Simulation summary

Task: estimate the MACE-MPA-0 (machine-learned potential) result for Se substituting for N (site 1 of 4) in Ga3AlN4 [P3m1] (1 in 16).
Answer: substitution energy 2.7 eV

Q: What does LAK give for a neutral W antisite on the Zn site in barium zinc tungstate (Ba2ZnWO6) [Fm-3m] (periodic cell with 40 atoms)?
A: The net magnetic moment of the simulation cell (spin only) is 2 μ_B and the largest local magnetic moment (spin contribution) is 1.683 μ_B.

Q: What does PBEsol give for a (100)-oriented surface of PdNiGe2 [Pmn21] (5.3-Å-thick slab)?
A: The WF is 4.4 eV.

Task: estimate the PBE+D3(BJ) result for a 2D sheet of ordered In0.75Ga0.25Se (remark: doubtful).
Answer: ionisation energy 6.0 eV

Q: What does PBE+D3(BJ) give for ZrPtP2F2 [Pm] (remark: doubtful)?
A: The lattice parameter a is 4.599 Å, the lattice constant b is 3.611 Å, the c lattice constant is 6.494 Å and the average interlayer spacing is 6.490 Å.

Task: estimate the PBE result for a (11-20)-oriented surface of gray arsenic (9.5-Å-thick slab).
Answer: WF 4.7 eV
As measured, As (R-3m) has a work function of 4.72 eV (photoelectric).

Q: What does WC give for a neutral Hf antisite on the Nb site in HfTaNbC3 [P3m1] (periodic cell with 24 atoms)?
A: The density of states N(E) averaged over approximately EF ± 0.4 eV is 0.284 states/eV per atom.

Task: estimate the PET-MAD-S 1.6 (machine-learned potential) result for galena (PbS) [Fm-3m].
Answer: atomic volume 27 Å³ per atom
Measurements on it find a volume of 26.06 Å³/atom (250 K, diffraction).

Q: What does r2SCAN give for Hf2CSn MAX phase?
A: The lattice parameter a is 3.330 Å and the c lattice constant is 14.38 Å.
Experiment gives Hf2CSn (P63/mmc) a = 3.32, c = 14.38 Å (MAX phase).

Task: estimate the PBE result for a (11-20)-oriented surface of Al3AsSb2 [P3m1] (8.5-Å-thick slab) (remark: doubtful: it includes the strain energy of another functional's geometry).
Answer: surface energy σ 0.6 J/m^2

Q: What does r2SCAN give for a (010)-oriented surface of W2MoCrN4 [Cm] (5.7-Å-thick slab)?
A: The magnetic moment per atom is 0.2 μ_B/atom.

Task: estimate the PBEsol result for Zn3Hg3S4Se2 [P1].
Answer: atomic volume 23 Å³ per atom

Q: What does PBE give for a (010)-oriented surface of lithium hafnate (Li2HfO3) [C2/c] (4.5-Å-thick slab)?
A: The conduction band minimum below the vacuum level is 2.6 eV.

Q: What does HSE06@PBE give for a (010)-oriented surface of ordered In0.25Al0.75As [Cm] (8.2-Å-thick slab)?
A: The ionisation energy is 5.7 eV.

Q: What does PBE0@PBE give for a (001) film of SrS (about 12 Å thick, with Ba for the outermost Sr)?
A: The ionisation energy is 4.9 eV.

Task: estimate the PBE result for a (11-20)-oriented surface of NiAs-type titanium arsenide (3.6-Å-thick slab).
Answer: WF 4.7 eV

Q: What does HSE06 give for a 2D sheet of ordered Sn0.25Ge0.25Si0.5CrSe3 (remark: doubtful: it includes the strain energy of another functional's geometry)?
A: The alloy formation energy referenced to the corresponding GeCr2SiSe6 and SnCr2SiSe6 sheets is 1.409 meV atom⁻¹.

Q: What does r2SCAN give for PbFCl-type zirconium oxysulfide?
A: The lattice parameter a is 3.601 Å and the c lattice constant is 6.375 Å.

Task: estimate the PET-OMAD-S+D3(BJ) (machine-learned potential) result for a 2D sheet of MoSeTe [P63mc] (layer count 3).
Answer: cleavage energy 1.1 J/m^2

Task: estimate the PBEsol result for Y2Ru3Co [R-3m] (remark: doubtful).
Answer: density of states N(E) averaged over approximately EF ± 0.4 eV 1.247 states/eV per atom and degree of spin polarisation around EF -19.14 %

Q: What does EAM (force field) give for a (110)-oriented surface of CoPd2Ni [Pmm2] (4.3-Å-thick slab)?
A: The surface energy σ is 1.6 J/m^2.

Q: What does r2SCAN give for a (10-10)-oriented surface of Nb2AlC MAX phase [P63/mmc] (8.1-Å-thick slab)?
A: The density of states N(E) averaged over approximately EF ± 0.2 eV is 0.607 states/eV per atom.

Task: estimate the LDA result for a 2D sheet of SnGe2S3Se3 [P31m] (layer count 2) (remark: doubtful).
Answer: ionisation energy 5.9 eV

Q: What does PBEsol give for Zn substituting for Ni in Ni [Fm-3m] (1 in 27)?
A: The density of states N(E) averaged over approximately EF ± 0.4 eV is 1.500 states/eV per atom, the degree of spin polarisation around EF is -60.34 %, the net magnetic moment of the simulation cell (spin only) is 14.53 μ_B and the largest local magnetic moment (spin contribution) is 0.609 μ_B.

Q: What does PBEsol give for Co substituting for Si (site 7 of 7) in ordered Ge0.125Si0.875 [R3m] (on 1 of 28 sublattice sites) (remark: doubtful: the moment doesn't fit the electron count, so bands are partly filled on this k-mesh)?
A: The net magnetic moment of the simulation cell (spin only) is 0.778 μ_B and the largest local magnetic moment (spin contribution) is 0.379 μ_B.

Task: estimate the PBEsol result for iron (Fe) [Fm-3m] (remark: doubtful).
Answer: lattice parameter a 3.404 Å, density 9.400 g/cm3, mean NN distance 2.407 Å and minimum atomic pair distance r_min 2.407 Å
Measurements on it find a = 3.591 Å (γ, fcc, 295 K). Measurements on Fe (cubic) find a density of 7.86 g/cm³ (293 K).

Task: estimate the PBEsol result for gamma-tungsten trioxide.
Answer: calculated widest DOS gap near the Fermi level EF 1.430 eV and calculated HOMO-LUMO gap 1.430 eV
In experiments on it, the band gap is 2.7 eV (n-type).

Task: estimate the PBE result for a (100)-oriented surface of ordered Sn0.5Ge0.5 [Fmmm] (5.5-Å-thick slab).
Answer: WF 4.0 eV

Q: What does PBE give for a (100) film of NaZnSb (about 9 Å thick, with Mg for the outermost Zn)?
A: The conduction band minimum below the vacuum level is 3.1 eV.

Q: What does vdW-DF2 give for a (110)-oriented surface of B1 titanium carbide (6.1-Å-thick slab)?
A: The density of states N(E) averaged over approximately EF ± 0.2 eV is 0.241 states/eV per atom.

Q: What does LDA give for a (110)-oriented surface of Nb2TaCN2 [I4mm] (6.6-Å-thick slab)?
A: The WF is 3.7 eV.

Q: What does PBE+D3(BJ) give for a (001)-oriented surface of LiAgF4 [P21/c] (4.0-Å-thick slab)?
A: The calculated E_gap is 1.7 eV.